{"compound": "MoVS3Te", "space_group": "P3m1, no. 156", "system": "ε_biax = +2.4% in the (0001) plane", "method": "PBE+D3(BJ)", "magnetic moment [μB/atom]": 0.11}
{"compound": "lead strontium ruthenium oxide (PbSrRu2O6)", "space_group": "Fm-3m, no. 225", "system": "under 6 GPa", "method": "SCAN", "remark": "doubtful", "magnetic moment [μB/atom]": 0.40}
{"compound": "zirconium tungsten vanadium silicide (ZrW2VSi4)", "space_group": "Pm, no. 6", "method": "PBEsol", "magnetic moment [μB/atom]": 0.06}
{"compound": "Mn3IrCu2Al6 intermetallic", "space_group": "P2/m, no. 10", "system": "under 4.5 GPa", "method": "LDA", "magnetic moment [μB/atom]": 0.47}
{"compound": "ruthenium bismuth iron oxide (RuBiFe2O6)", "space_group": "R3, no. 146", "method": "PBE+U", "remark": "not the ground state", "magnetic moment [μB/atom]": 0.90}
{"compound": "lithium palladium iron oxide (LiPd2FeO4)", "space_group": "C2/m, no. 12", "system": "biaxially strained by +3% in the (010) plane, cell otherwise fixed", "method": "PBE", "magnetic moment [μB/atom]": 0.29}
{"compound": "ReSTe", "space_group": "P-6m2, no. 187", "system": "under 4 GPa", "method": "PBE", "magnetic moment [μB/atom]": 0.10}
{"compound": "VMoSTe3", "space_group": "P3m1, no. 156", "method": "r2SCAN", "magnetic moment [μB/atom]": 0.16}
{"compound": "Mn2AuAl intermetallic", "space_group": "Pmmm, no. 47", "method": "WC", "magnetic moment [μB/atom]": 1.46}
{"compound": "ThCr2Si2-type SrCo2P2", "space_group": "I4/mmm", "method": "PBEsol", "magnetic moment [μB/atom]": 0.16}
{"compound": "Fe2Pt3Ni3 intermetallic", "space_group": "P4mm, no. 99", "system": "ε_biax = -1% in the (001) plane", "method": "PBEsol", "magnetic moment [μB/atom]": 1.13}
{"compound": "europium silver antimonide (Eu3Ag3Sb4)", "space_group": "I-43d, no. 220", "method": "PBE+U", "magnetic moment [μB/atom]": 0.00}
{"compound": "Li8FeO5F", "space_group": "P6_3, no. 173", "method": "r2SCAN", "magnetic moment [μB/atom]": 0.00}
{"compound": "cobalt dichloride", "space_group": "P-3m1, no. 164", "method": "LDA (VWN)", "magnetic moment [μB/atom]": 1.00}
{"compound": "L10 iron platinum", "system": "ε_biax = -0.8% in the (001) plane", "method": "r2SCAN", "magnetic moment [μB/atom]": 1.75, "observed": "unstrained FePt (P4/mmm): net moment 1.7 μB/atom"}
{"compound": "lanthanum cobalt hafnium oxide (La2CoHfO6)", "space_group": "Fm-3m, no. 225", "system": "in the La2CoTiO6 lattice", "method": "PBE", "magnetic moment [μB/atom]": 0.09}